In experiments on MnO2 (pyrolusite, P42/mnm), the bulk modulus is 260 GPa (isothermal). DFT (r2SCAN) gives MnO2 [Pa-3] a bulk modulus K of 274 GPa.
r²SCAN+D4 predicts that SbTeCl [P3m1] has an atomic volume of 31.5 Å³/atom.
r²SCAN+rVV10 predicts that SbCH3Cl2 [Pm] has a formation energy of -0.46 eV per atom.
DFT (PBE) predicts that Cs3AuTe [Cmc2_1, No. 36] has a magnetic moment per atom of 0.00 μB/atom.
DFT (PBE) predicts that Cs4BaMnTe4 [I-4, No. 82] has a formation energy of -0.97 eV per atom.
DFT (PBE) predicts that Mo9P [I4/mmm, No. 139] has an atomic volume of 17.2 Å³/atom.
Measurements on LiI (Fm-3m) find a band gap of 5.9 eV. DFT (r2SCAN) gives LiI [P6_3/mmc, No. 194] a calculated bandgap energy of 5.11 eV.
DFT (PBE) gives Sr2MgTeO6 [P2_1/c, No. 14] a magnetic moment per atom of 0.00 μB/atom.
Measurements on CeN (Fm-3m) find a volume of 15.73 Å³/atom (diffraction). DFT (PBE) predicts that CeN [Fm-3m] has an atomic volume of 16.1 Å³/atom.
DFT (r2SCAN) gives Ta2NbN3 [P-62m] a formation energy of -1.34 eV per atom.
r²SCAN+U predicts that Cs3Co3FeO8 [P2, No. 3] has a density of 4.40 g cm⁻³.
r²SCAN+rVV10 predicts that Rb3BiBr6 [P2_1/c, No. 14] has a calculated minimum direct energy gap of 4.04 eV.
hybrid DFT (HSE06) gives Lu2Hf2O7 [P1, No. 1] an atomic volume of 12.4 Å³/atom.
Measurements on Sn (grey, Fd-3m) find a formation enthalpy of -2.09 kJ/mol, or -0.0217 eV/atom (298 K, relative to white Sn). DFT (PBE) predicts that Sn [Cmcm] has a formation energy of 0.07 eV per atom.
DFT (r2SCAN) predicts that Sc5Co2Ge [I4/mcm, No. 140] has a density of 4.51 g cm⁻³, an energy relative to competing phases of 77 meV per atom and an atomisation energy per atom of 4.56 eV per atom.
DFT (r2SCAN) gives Hf2RuAu2 [I4/mmm, No. 139] a bulk modulus K of 181 GPa.
DFT (PBE) predicts that SbB3O6 [C2, No. 5] has a density of 1.01 g cm⁻³, an energy relative to competing phases of 24 meV per atom and an atomisation energy per atom of 6.13 eV per atom.
DFT (r2SCAN) predicts that PdF4 [P4_12_12, No. 92] has a formation energy of -1.33 eV per atom.
HSEsol gives K2NaRhCl6 [P-3m1, No. 164] a calculated bandgap energy of 3.54 eV.
DFT (PBE) predicts that Pd5TlAs [P4/mmm, No. 123] has an atomic volume of 16.9 Å³/atom.
r²SCAN+rVV10 predicts that Hf2PTe2 [P-3m1] has an atomic volume of 25.0 Å³/atom.
As measured, LiCN (Pnma) has a density of 1.0755 g/cm³ (orthorhombic). DFT (r2SCAN) predicts that LiCN [Pnma, No. 62] has a density of 1.05 g cm⁻³, an energy relative to competing phases of 308 meV per atom and an atomisation energy per atom of 4.99 eV per atom.
DFT (r2SCAN) predicts that IrOs2O6 [P21/c] has a formation energy of -0.99 eV per atom.
DFT (PBE) predicts that NaLaMn2O6 [Imma] has a density of 4.99 g cm⁻³, an energy relative to competing phases of 262 meV per atom, an atomisation energy per atom of 5.11 eV per atom and a density of states at the Fermi energy of 0.16 per eV per atom.